Calculated properties

Calculations on RbPb2P5O15 in Pc, no. 7 with DFT-r2SCAN yield a volume per atom of 14.3 Å^3/atom. In the lab, it shows a volume of 14.37 Å³/atom (296 K, diffraction).

With r2SCAN+rVV10, we obtain for Ni5CoSe12 in C2/m, no. 12 a volume per atom of 18.6 Å^3/atom.